Ta2NbCN2 [Amm2] by DFT (PBEsol) => formation energy -1.0 eV per atom
indium gallium selenide In$_2$GaSe$_4$, isolated sheet, 180°-twisted bilayer, Se-on-Se stacking by PBE+D3(BJ) (remark: doubtful) => work function 4.1 eV
Cd2 S1 Te1 [P3m1, trigonal] by PET-OMat-S (machine-learned potential) => volume 31 Å³ per atom
niobium molybdenum sulfide NbMoS$_4$ [P$\bar{6}$m2, hexagonal] by PBE+D2 (remark: doubtful) => density of states within about 0.4 eV of the Fermi level 0.359 states/eV per atom
LaPt2GeSi [P4/nmm] by MS2 (remark: doubtful: it includes the strain energy of another functional's geometry) => formation energy -1.0 eV per atom
Co2 Fe2 Ni2 Pd1 Pt1 [Pmmm, orthorhombic], 2/2 SL by DFT (PBEsol) => computed band gap 0.0 eV
Ba1 Cu1 O2 Sr1 Te1 [P4mm, tetragonal], 1/1 SL by r2SCAN+D3(BJ) => density of states within about 0.4 eV of the Fermi level 0.275 states/eV per atom
indium sulfide (In$_2$S$_3$), isolated sheet by PBE+D3(BJ) => electron affinity 5.8 eV
orthorhombic platinum silicide [Pnma, orthorhombic] by MACE-MPA-0 (machine-learned potential) => volume 15 Å³ per atom; vs observed: volume = 14.95 Å³/atom (diffraction)
In2AlGaN4 [Pm], 1 + 1 superlattice by DFT (PBEsol) => volume 13 Å³ per atom
molybdenum ditelluride (MoTe$_2$), isolated sheet, parallel-stacked bilayer, Te on top of Te by DFT (PBEsol) => ionization energy 4.0 eV
Cd1 Se1 Si1 Te2, isolated sheet, bilayer, 180° twist, Te on top of Se by DFT (PBEsol) (remark: doubtful) => work function 4.5 eV
Ge1 Ni2 Ru2 Si3 [Pm, monoclinic] by MACE-MPA-0 (machine-learned potential) => bulk modulus 161 GPa
Co$_2$Pt$_3$PdNi$_2$ intermetallic [Pmm2, orthorhombic] by SevenNet-0 (machine-learned potential) => bulk modulus 213 GPa
iron(II) bromide (FeBr$_2$), isolated sheet, 180°-twisted bilayer with Br directly above non-interfacial Br by DFT-LDA => magnetic moment 1.3 μB per atom
Fe$_2$CuPtNi$_4$ intermetallic [P2/m, monoclinic], 1/1 SL by SevenNet-0 (machine-learned potential) => shear modulus (Hill average) 70.80 GPa, Young's modulus (Hill average) 190.3 GPa, Poisson's ratio (Hill average) 0.344, longitudinal speed of sound in a polycrystal 5.297 km/s, transverse speed of sound in a polycrystal 2.582 km/s, elastic Debye temperature 379.1 K